We ran PBEsol on TiPtSiGe (space group Pmn21) (+3% uniaxial strain along [100]) and found that its calculated VBM–CBM gap is 0.00 eV.
When Th2N2BrCl (space group P21/m) (+1.5% biaxial strain in the (001) plane) is calculated with LDA, the calculated VBM–CBM gap is 2.51 eV.
We ran r²SCAN on Zr2C (space group R-3m) and found that its calculated VBM–CBM gap is 0.00 eV.
We ran HSE06 on Y₆InAlN₈ (space group P4̄2m, no. 111) and found that its calculated VBM–CBM gap is 1.75 eV.
When In₂GaN₃ (space group P3m1, no. 156) is calculated with LAK, the calculated VBM–CBM gap is 0.59 eV.
We ran rev-vdW-DF2 on MoSSe (space group P-6m2) (+6.75% shear strain between [1-100] and [0001]) and found that its calculated VBM–CBM gap is 0.64 eV. In experiments on MoSSe (P3m1), the optical gap is 1.78 eV (film, 1 layer, 0 K, photoluminescence of the neutral exciton).
We ran LDA on niningerite (MgS) (uniaxial [001] strain of -0.5%) and found that its calculated VBM–CBM gap is 2.56 eV.
When HfWTi2O8 (space group Pmmm) is calculated with PBE, the calculated VBM–CBM gap is 0.00 eV.
We ran PBE0@PBE on Ge3Si3N8 (space group Imm2) (+2% biaxial strain in the (001) plane) and found that its calculated VBM–CBM gap is 3.98 eV.
When Al2GaP2As (space group P3m1) (+1.5% biaxial strain in the (10-10) plane) is calculated with GW (G0W0@PBE), the calculated VBM–CBM gap is 1.48 eV.
We ran PBEsol on PdNi3 (space group Cmmm) (-3.6% biaxial strain in the (100) plane, other dimensions held) and found that its calculated VBM–CBM gap is 0.00 eV.
We ran PBE0@PBE on TaNbO₅ (space group P2₁/m, no. 11) (ε_biax = -4.5% in the (001) plane, all other strains zero) and found that its calculated VBM–CBM gap is 4.35 eV.
When an isolated sheet of InS (uniaxial Δa/a0 = -2.4%, with a the shortest lattice vector) is calculated with r²SCAN, the calculated VBM–CBM gap is 2.50 eV.
When an isolated sheet of CdPbO₂ is calculated with HSE03, the calculated VBM–CBM gap is 2.27 eV.
We ran HSE06@PBE on YAlPAs (space group R3m, no. 160) (using the InAlPAs cell parameters) and found that its calculated VBM–CBM gap is 2.39 eV.
We ran revPBE on Sr₂ScNbO₆ (space group I4/m, no. 87) and found that its calculated VBM–CBM gap is 3.04 eV.
We ran PBE on TiZr2N3 (space group P-3m1) (on the lattice of HfZr2N3) and found that its calculated VBM–CBM gap is 0.00 eV.
When Cu₂InScO₄ (space group P3̄m1, no. 164) is calculated with B3LYP, the calculated VBM–CBM gap is 2.39 eV.
When PtNi (space group R3̄m, no. 166) is calculated with LDA, the calculated VBM–CBM gap is 0.00 eV. In the lab, Pt0.5Ni0.5 (alloy, disordered fcc, Fm-3m) shows a band gap of 0 eV (a metal, no gap).
When Li₂CO₃ (space group C2/c, no. 15) is calculated with PBE, the calculated VBM–CBM gap is 4.88 eV. Measurements on it find an optical gap of 7.5 eV (roughly, between 7.1 and 7.6 eV by the onset's assumed shape, at 295 K, by reflection electron energy loss spectroscopy).
When Na₄SSe (space group P4/mmm, no. 123) ((001) in-plane biaxial strain of -1%) is calculated with GW (G0W0@PBE), the calculated VBM–CBM gap is 3.94 eV.
When an isolated sheet of SbTaSe₄ is calculated with PBE, the calculated VBM–CBM gap is 0.00 eV.
When rock-salt ZnO is calculated with PBE0, the calculated VBM–CBM gap is 3.10 eV. In experiments on ZnO (wurtzite, P63mc), the band gap is 3.2 eV.
When NaLiNb₂O₆ (space group R3, no. 146) (uniaxial [0001] strain of -0.8%) is calculated with HSE06@PBE, the calculated VBM–CBM gap is 5.20 eV.